Calculated properties

formula & symmetry & case & method & remark & result & measured \\
\hline
HgAl$_2$S$_4$ & I4$_1$/amd & Tl$_{\mathrm{Hg}}$ defect, 1/4 substitution & PBE & doubtful & net spin magnetic moment per cell 0.217 μB; largest local magnetic moment (spin contribution) 0.050 μB & - \\
SiGe & P3m1 & neutral Ge$_{\mathrm{Si}}$ defect (site 2 of 4), 32-atom supercell & PBEsol & - & average outward relaxation of the first-neighbor shell around the defect 0.034 angstrom; largest displacement of a host atom 0.042 angstrom & - \\
pucherite (BiVO$_4$) & - & neutral Bi$_{\mathrm{V}}$ defect, relative to the pure elements, supercell of 48 atoms & PBE & - & formation enthalpy 6.93 eV & - \\
As$_2$FeAlO$_6$ & R3m & neutral As$_{\mathrm{Fe}}$ defect, 40-atom supercell & LDA & - & net spin magnetic moment per cell 15 μB; largest local magnetic moment (spin contribution) 4.089 μB & - \\
PtAs & P6$_3$/mmc & (11$\bar{2}$0) surface plane, 7.8 Å thick film & r²SCAN+rVV10 & - & WF 4.48 eV & - \\
VW$_2$ & - & slab model of the (001) surface, t$_{film}$ ≈ 13 Å, surface ∥ parent {110}_cubic & r2SCAN & - & average DOS within approximately ±0.2 eV of the Fermi level 0.657 states/eV per atom & - \\
PtGa & P2$_1$3 & (110) surface plane, 10.4 Å thick film & PBEsol & - & surface energy per unit area 1.43 J/m2 & - \\
La$_2$ScAlO$_6$ & R$\bar{3}$ & - & r2SCAN & doubtful & electron effective mass m* 2.85 m_0 & - \\
Li$_2$Sr$_2$CTe & Pmn2$_1$ & neutral Te$_{\mathrm{i}}$ defect, relative to the pure elements, supercell of 24 atoms & PET-OMat-S+D3(BJ) (machine-learned potential) & - & formation enthalpy -0.58 eV & - \\
beta-TaNO & P21/c & (001) surface, 10.3 Å film & PBE0@PBE & - & theoretical minimum direct band gap 3.904 eV & bulk TaNO (P21/c): smallest direct gap 2.67 eV (powder, optical) \\
LaRh$_2$B$_2$C & I4/mmm & - & r2SCAN & - & average DOS within approximately ±0.2 eV of the Fermi level 0.327 states/eV per atom & - \\
Ti$_2$GeSi$_3$ & C2 & (100) surface plane, 6.4 Å thick film & PBE & - & surface energy per unit area 1.72 J/m2 & - \\
AgInTe2 & R3m & (11-20) surface, 8.8 Å film & PBEsol & - & ⟨d$_{NN}$⟩ 2.729 angstrom; z$_{max}$ − z$_{min}$ of the slab's atomic positions 8.052 angstrom; minimum nearest-neighbour distance 2.660 angstrom & - \\
InGaS$_2$ & R3m & Si$_{\mathrm{Ga}}$ defect, 1/7 substitution & PBE+D3 & doubtful: it includes the strain energy of another functional's geometry & substitutional energy 1.74 eV & - \\
WTe$_2$ & Pmn2$_1$ & two-dimensional crystal, 2 monolayers & vdW-DF2 & - & average DOS within approximately ±0.2 eV of the Fermi level 0.190 states/eV per atom & - \\
Sr$_4$In$_2$PN & Amm2 & - & PBE & - & average DOS within approximately ±0.2 eV of the Fermi level 0.501 states/eV per atom; Voigt–Reuss–Hill shear modulus 14.45 GPa; Young's modulus E in the Hill approximation 36.86 GPa; ν$_H$ 0.275; longitudinal wave speed c$_L$ in a polycrystal 3.311 km s⁻¹; aggregate shear-wave velocity V$_S$ 1.843 km s⁻¹ & - \\